CoPd$_2$Si$_6$ (cobalt palladium silicide) (space group P$\bar{3}$m1) / HSE06 / density of states within about 0.2 eV of the Fermi level 0.144 states/eV per atom
TlCoCl$_3$ (thallium cobalt chloride) (space group P6$_3$/mmc), -0.8% (10$\bar{1}$0) biaxial strain / GGA-PBEsol (remark: without LO-TO splitting) / top optical phonon 276 cm⁻¹
BeHg$_2$ZnTe$_4$ (beryllium mercury zinc telluride) (space group R3m) / GW (G0W0 from r2SCAN) / calculated smallest direct gap 0.852 eV
IrPdGe (space group P-62m) / SevenNet-l3i5 (machine-learned potential) (remark: without LO-TO splitting) / top optical phonon 268 cm⁻¹
TiSe2 (space group Fd-3m) / HSE06 / volume 22.4 Å³ per atom [experiment: TiSe2 (P-3m1): volume = 21.60 Å³/atom (diffraction)]
wurtzite ZnSe (space group P6$_3$mc), -1.5% (10$\bar{1}$0) biaxial strain / HISS / calculated band gap 2.96 eV [experiment: unstrained ZnSe (wurtzite, P63mc): band gap = 2.8 eV (0 K, direct)]
Cs$_2$TeO$_4$ (space group I4/mmm) / r²SCAN / energy of formation -1.44 eV per atom
SrCa$_2$NP (space group P4/mmm) / HSE06 / density 3.148 g/cm³ / mean distance to the nearest neighbour 2.589 Å / lattice constant a 4.726 Å / lattice constant c 5.024 Å / mean distance from the P site to its 12 nearest neighbours 3.413 Å
InAlPSb (space group Pmm2) / r²SCAN / density 4.504 g/cm³ / mean distance to the nearest neighbour 2.568 Å / lattice constant a 4.234 Å / lattice constant b 4.266 Å / lattice constant c 12.02 Å / mean distance from the Al site to its 4 nearest neighbours 2.498 Å
InGa$_2$AlP$_4$ (indium gallium aluminum phosphide) (space group P$\bar{4}$m2), +1% (001) biaxial strain / revM06 / calculated band gap 3.29 eV
Mg$_3$CdPd$_6$Si$_2$ (magnesium cadmium palladium silicide) (space group R3m) / GGA-PBEsol / energy of formation -0.67 eV per atom
YK$_2$BiSeS$_3$ (space group Pm) / r²SCAN / volume 27.4 Å³ per atom
CaSnN2O8 (space group C2/m) / GGA-PBEsol / mean electron mass 0.63 electron masses
MgZn$_5$ intermetallic (space group R32) / HISS / volume 15.8 Å³ per atom
Sr2AlNbO6 (space group I4/m) / GGA-PBEsol / mean electron mass 0.88 electron masses
Hg$_2$MnZnS$_2$Se$_2$ (space group P1), -1.5% (001) biaxial strain / GGA-PBEsol / highest zone-centre vibration of the computed cell 301.4 cm⁻¹ / largest spin moment on one atom 4.006 μB / energy relative to the unstrained cell 2.914 meV/atom / mean in-plane stress, positive in tension -1.307 GPa
W$_3$Ru intermetallic (space group Immm) / PBEsol+DMFT / largest lasting moment of a d shell in the paramagnet 0.167 μB / largest instantaneous moment of a d shell 1.548 μB / mass enhancement of the quasiparticles 1.087
Mg5S3SeTe (space group R3m) / r²SCAN / density 2.775 g/cm³ / mean distance to the nearest neighbour 2.501 Å / lattice constant a 4.149 Å / lattice constant c 51.09 Å / mean distance from the Mg site to its 4 nearest neighbours 2.550 Å
Pb$_4$SnTe$_5$ (lead tin telluride) (space group R$\bar{3}$m), -1% (0001) biaxial strain / r2SCAN+rVV10 / calculated smallest direct gap 0.754 eV [experiment: Pb0.8Sn0.2Te (alloy, Fm-3m): band gap = 0.21 eV (300 K, p-type, electrolyte contact, near-surface region, capacitance-voltage extrapolation)]
Ru5Rh3 (space group Amm2) / MACE-MPA-0 (machine-learned potential) / bulk modulus 340 GPa
Pb$_4$CdTe$_3$Se$_2$ (space group C2/m) / GFN1-xTB (tight binding) (remark: doubtful: the cell and its end members may not have kept one structure) / energy of mixing from Pb4CdTe5 and Pb4CdSe5 in the I4/m structure 12.86 meV/atom
TiW$_2$MoSi$_8$ (titanium tungsten molybdenum silicide) (space group Cmmm) / r²SCAN / electron-phonon coupling constant λ 0.208 / electrons' mean free path at 300 K 12.29 nm
Co$_2$GeS$_4$ (space group I$\bar{4}$2m), fixed Mn$_2$GeS$_4$ cell / r²SCAN (remark: doubtful: it relaxed to a cell whose proportions differ from the given one's by over 8%) / calculated band gap 1.26 eV
Pb$_2$CdSnS$_4$ (lead cadmium tin sulfide) (space group R$\bar{3}$m) / rSCAN (remark: doubtful: it includes the strain energy of another functional's geometry) / energy of formation -0.60 eV per atom